Calculated properties

Within LDA, MgO (Fm-3m) is found to have a mean electron mass of 0.35 m_e. Experiment gives LiPd (P-6m2) a volume of 13.76 Å³/atom (diffraction). Within PBEsol, LiPd (P-6m2) is found to have a volume of 13.5 Å³/atom. Within PBEsol, TiMo (Pm-3m) is found to have a density of states within about 0.2 eV of the Fermi level of 1.675 states/eV per atom, a mean Fermi velocity of 4.299 10⁵ m/s, a Drude plasma energy (mean over directions) of 8.641 eV and a resistivity times mean free path, ρλ (mean over directions) of 3.654 10⁻¹⁶ Ω m². cubic RuSe2 was studied in PET-OMAD-S (machine-learned potential), where its bulk modulus equals 144 GPa. In experiments on MgSe (zincblende, F-43m) at ambient pressure, the band gap is 4.0 eV. Within r2SCAN, rock salt MgSe (pressurized to 1.5 GPa) is found to have a calculated band gap of 2.49 eV. Within PET-OMat-S (machine-learned potential), Mo3Ag (Pm-3m) (remark: without LO-TO splitting) is found to have a top optical phonon of 220 cm-1. Within PBEsol, ordered AlP0.75As0.25 (P-4m2) is found to have a transverse speed of sound in a polycrystal of 4.030 km/s and an elastic Debye temperature of 483.8 K. In the lab, ZrOs (Pm-3m) shows a volume of 17.37 Å³/atom (diffraction). CsCl-type ZrOs was studied in MACE-MPA-0 (machine-learned potential), where its volume equals 17.8 Å³/atom. Within SCAN, NaAsCO (R3m) is found to have a hole mass (harmonic mean over directions) of 1.444 m_e. In the lab, Nb (Im-3m) shows a bulk modulus of 163.78 GPa (298 K). Nb (Im-3m) was studied in PBEsol, where its bulk modulus equals 183 GPa. Within PBEsol, MoSi2-type OsAl2 (+1% (110) biaxial strain) is found to have a volume of 14.0 Å³/atom. Measurements on BP (F-43m) find a volume of 11.68 Å³/atom (diffraction). Within PBE, c-BP is found to have a volume of 12.0 Å³/atom. Experimentally, ZnSe0.5Te0.5 (alloy, F-43m) has a band gap of 2.3 eV. Within HSEsol, Zn2TeSe (P-4m2) is found to have a calculated band gap of 1.85 eV. In experiments on NaI (Fm-3m), the longitudinal speed of sound is 2.72 km/s (298 K), the transverse speed of sound is 1.518 km/s (NaCl structure, polycrystal, derived from elastic constants and density, VRH average) and the Debye temperature is 167 K (NaCl structure, 298 K, from elastic constants). Within PBEsol, NaI (Fm-3m) is found to have a longitudinal speed of sound in a polycrystal of 2.792 km/s, a transverse speed of sound in a polycrystal of 1.558 km/s and an elastic Debye temperature of 161.4 K. Within WC, hcp Ti (+0.8% (0001) biaxial strain) is found to have a density of states within about 0.2 eV of the Fermi level of 1.062 states/eV per atom, a mean Fermi velocity of 2.768 10⁵ m/s, an energy relative to the unstrained cell of 1.418 meV/atom and a mean in-plane stress, positive in tension of 1.680 GPa. Within PBEsol, TiWRuAg (P4mm) is found to have a volume of 15.6 Å³/atom.